Al2AsSb in P3m1 by B3PW91 → calculated band gap 1.36 eV
Cd₆S₃Se₂Te in P3m1 by r2SCAN → calculated band gap 0.21 eV
MgMoN2 in P63/mmc by LDA → calculated band gap 0.82 eV
wurtzite AlAs in P6₃mc, -1.2% uniaxial strain along [11-20] by GW (G0W0@PBE) → calculated band gap 2.21 eV [lab value: unstrained AlAs (F-43m): band gap 2.16 eV (approximate)]
LaNbO4 in I41/a, +1.5% biaxial strain in the (001) plane, other dimensions held by HSE06 (remark: doubtful: the step to a band edge, which was taken from another method's bands, may not hold here) → calculated band gap 5.70 eV [lab value: unstrained LaNbO4 (monoclinic fergusonite, C2/c): band gap 4.35 eV (powder, UV-vis diffuse reflectance)]
Sc₃TaO₇ in C222₁, +1.6% biaxial strain in the (010) plane by LDA → calculated band gap 3.34 eV
InAlO₃ in R32 by HSE06@PBE → calculated band gap 4.16 eV
MgCd₃S₄ in Amm2 by PBE → calculated band gap 1.46 eV
HfSnS2Se2 in P3m1, -3% biaxial strain in the (0001) plane by HSE06@PBE → calculated band gap 0.93 eV
ZnTe in P63mc, -1% biaxial strain in the (0001) plane by HSE06@PBE → calculated band gap 2.25 eV [lab value: unstrained ZnTe (F-43m): band gap 2.26 eV]
PtSnReS₆ in P3m1 by rev-vdW-DF2 → calculated band gap 0.00 eV
Sr₃ZrHf₂O₉ in P4/mmm, +1.5% biaxial strain in the (001) plane by optB88-vdW → calculated band gap 3.36 eV
HfSe₂, sheet, on the lattice of TiSe2 by WC → calculated band gap 0.00 eV
BaSrTiSnO6 in I-4 by PBEsol → calculated band gap 3.01 eV
HfTiGe2 in Cmmm, on the lattice of HfTiSi2 by LDA → calculated band gap 0.00 eV
Li₃VS₄ in P4̄3m by LDA → calculated band gap 1.83 eV
Ca₃AsSb in Pmm2, +2% biaxial strain in the (001) plane by B3LYP → calculated band gap 1.76 eV
SrIn₂TiO₆ in R32, on the lattice of SrLa2TiO6 by LAK → calculated band gap 1.64 eV
Li₂Sr₆SbAsO₁₂ in R3̄, +0.8% biaxial strain in the (11-20) plane by HSE06@PBE → calculated band gap 4.82 eV
W₂S₃Se in Pmm2, -1% uniaxial strain along [001] by HSE06@PBE → calculated band gap 1.32 eV
MoBr3 in P63/mcm, -0.8% biaxial strain in the (10-10) plane by PBE+D3(BJ) → calculated band gap 0.00 eV
Bi₂Te₃, sheet, -1% biaxial strain in its plane by r2SCAN → calculated band gap 1.41 eV
beta-Lu₂Si₂O₇, +1.2% uniaxial strain along [100] by revPBE+D3 → calculated band gap 4.93 eV [lab value: unstrained Lu2Si2O7 (C2/m): optical gap 7.15 eV (10 K, exciton peak in synchrotron VUV luminescence excitation)]
GaAlN2 in P3m1, -1.6% biaxial strain in the (10-10) plane by HSE06@PBE → calculated band gap 4.01 eV